Simulation summary

compound  space group  system  theory  remark  volume [Å³/atom]  expt.
WMoO6  P2_1  biaxial ε_∥ = -2%, (001) plane  PET-MAD-S 1.6 (machine-learned potential)  -  13.8  -
CdHgI4  P-4m2  biaxial ε_∥ = -0.75%, (001) plane  PBE+D3(BJ)  -  40.1  -
MgCd7Se3Te5  Cm  -  PET-OMAD-S (machine-learned potential)  -  31.6  -
Ru4PtCu4Al3  Cm  +2% biaxial strain in the (001) plane  DFT-PBE  -  13.8  -
Sr3MgPtO6  R-3c  -  DFT (LDA)  -  13.0  volume 13.56 Å³/atom (293 K, diffraction)
CdGa9  Amm2  at 2.5 GPa  PET-OMat-S (machine-learned potential)  doubtful: it relaxed to a cell whose proportions differ from the given one's by over 8%  18.7  -
NaCl-type caesium fluoride  -  biaxial ε_∥ = +1%, (001) plane  DFT-PBEsol  -  26.6  unstrained CsF (Fm-3m): volume 27.11 Å³/atom (diffraction)
In3O4Br  P4/mmm  at 16 GPa  SevenNet-l3i5 (machine-learned potential)  -  13.6  -
In5P2As3  Imm2  biaxial ε_∥ = -1%, (010) plane  DFT-r2SCAN  -  27.0  -
Mo2Al3  I4/mmm  -  DFT-r2SCAN  -  15.3  -
Fe7Ni  Im-3m  +1.6% biaxial strain in the (111) plane  EAM (force field)  -  11.7  -
Ge2C  P-3m1  -  GFN1-xTB (tight binding)  -  17.7  -
PdHg7  Pmm2  -  DFT-PBEsol  -  23.3  -
hafnium zirconate (HfZrO4)  P-4m2  -  MACE-MPA-0+D3(BJ) (machine-learned potential)  -  11.3  -
Sn2TeO5  C2/c  -  DFT-PBEsol  -  14.2  -
Ni2NBr  P3m1  -  DFT (LDA)  -  13.3  -
Sr2TiHfO6  P4/mmm  at 6 GPa  optB88-vdW  -  12.8  -
Pb2ZrSnO6  Amm2  -  DFT-PBEsol  -  14.0  -
Li2BaMgAsPO8  P3  -  DFT-PBEsol  -  11.6  -
Al2B2N3Sb  Amm2  at 16 GPa  PET-MAD-S 1.6 (machine-learned potential)  -  11.0  -
YGaN2  P-3m1  -  PET-OMat-S (machine-learned potential)  -  12.3  -
Ni2Au2CdGe  P-6m2  -  MACE-MPA-0 (machine-learned potential)  -  15.7  -
VNbCN  P3m1  biaxial ε_∥ = +3%, (0001) plane  DFT (LDA)  -  9.8  -
Li7Mg  P-6m2  -  DFT-PBEsol  -  20.2  -